Computed values

| Crystal | Symmetry | System | lab value | Theory | Remark | Result |
|---|---|---|---|---|---|---|
| scheelite-type zirconium germanate | - | strained +6.75% in shear between [100] and [001] | - | r²SCAN | - | calculated band-gap energy 4.48 eV |
| cesium tetrafluoroantimonate(III) (CsSbF4) | #5 | - | - | SevenNet-0 (machine-learned potential) | - | Voigt–Reuss–Hill shear modulus 6.04 GPa; aggregate Young's modulus Y (VRH) 15.83 GPa; ν (Hill average) 0.311; isotropic aggregate VP 2.362 km/s; polycrystalline transverse sound velocity 1.237 km/s; Debye temperature ΘD from the average sound velocity 144.5 K |
| WTiS2Se2 | #187 | - | - | r2SCAN+D3(BJ) | - | electronic DOS in a window of about ±0.2 eV centered on the Fermi energy 0.414 states/eV per atom |
| rhombohedral UCdO4 | - | +4.5% (0001) biaxial strain | unstrained UCdO4 (Cmmm): volume 14.09 Å³/atom (diffraction) | MACE-MPA-0+D3(BJ) (machine-learned potential) | - | mean atomic volume 13.2 Å³/atom |
| Ga2Al2B3As7 | #160 | -1.5% (0001) biaxial strain | - | HSE06 | - | strain component in the direction normal to (0001) 0.576 % |
| intermetallic Ru2AgCu3 | #38 | +1.5% [001] uniaxial strain | - | HSE06 | - | calculated band-gap energy 0.00 eV |
| intermetallic MnNi3Cu3 | #107 | - | - | PBEsol | - | enthalpy of formation 0.09 eV per atom |
| intermetallic NaSr3Pd | #107 | - | - | r²SCAN | - | calculated band-gap energy 0.00 eV |
| ordered PbHg0.5Zn0.5Se2 | #6 | - | - | HSE06 | - | enthalpy of formation -0.49 eV per atom |
| silver zirconium bismuth telluride (AgZrBi2Te4) | #10 | at 2 GPa | - | MS1 | doubtful | electronic DOS in a window of about ±0.2 eV centered on the Fermi energy 0.489 states/eV per atom |
| SrGa2AsPO7 | #146 | - | - | HSE06+BSE | - | binding energy E_bind of the lowest momentum-direct exciton 1.026 eV; photon energy of the first optically allowed exciton resonance 4.055 eV; index of refraction at 589 nm (excitons included) 1.881 |
| Li3MgGa4 | P-4m2 | - | - | PET-OMAD-S (machine-learned potential) | - | enthalpy of formation -0.22 eV per atom |
| C8H4Cl2N2 | #15 | at 2 GPa | - | r2SCAN+D3(BJ) | - | calculated smallest direct gap 2.624 eV |
| ordered Ta0.5Nb0.5ZrTi2As2 | #38 | - | - | PBEsol | - | enthalpy of formation -0.85 eV per atom |
| MnCu4ZnGaSn | #123 | - | - | WC | - | calculated band-gap energy 0.00 eV |
| ZnTlGaSe2Te2 | #5 | with the lattice vectors of ZnInGaSe2Te2 | - | HSE03 | - | electron band mass 0.19 m0 |
| CuAgAs2N4 | #82 | with the lattice vectors of CuAgP2N4 | - | r²SCAN | - | average nearest-neighbor distance ⟨dNN⟩ 1.831 Å; As-site bond length averaged over the 4 nearest neighbours 1.749 Å |
| intermetallic MnNi2In3 | #123 | at 6 GPa | - | PBEsol | - | electronic DOS in a window of about ±0.4 eV centered on the Fermi energy 0.528 states/eV per atom; highest spin moment of any atom 3.025 μ_B |
| strontium nickel oxide (Sr3NiO) | #221 | - | - | LDA+U | - | mean atomic volume 23.9 Å³/atom |
| C5Cl3MnO5Sn | #14 | -2% (001) biaxial strain | - | r2SCAN+rVV10 | - | longest center-to-vertex distance in the Mn coordination polyhedron 1.855 Å |
| intermetallic TaMo8 | #139 | +1% (100) biaxial strain | - | r²SCAN | - | lattice parameter c 3.203 Å; density ρ 10.85 g/cm^3; average nearest-neighbor distance ⟨dNN⟩ 2.733 Å; shortest Ta–neighbor distance in the first coordination shell 2.783 Å; longest center-to-vertex distance in the Ta coordination polyhedron 2.783 Å; strain component in the direction normal to (100) -0.665 % |
| Zn2BiSbO6 | #148 | - | - | PBEsol | - | enthalpy of formation -1.44 eV per atom |
| intermetallic Ru7Al | #225 | - | - | revTPSS | doubtful | electronic DOS in a window of about ±0.2 eV centered on the Fermi energy 1.158 states/eV per atom |
| D03-ordered triiron aluminide | - | - | - | LDA | - | orbital part of the moment on the most strongly magnetic element 0.038 μ_B |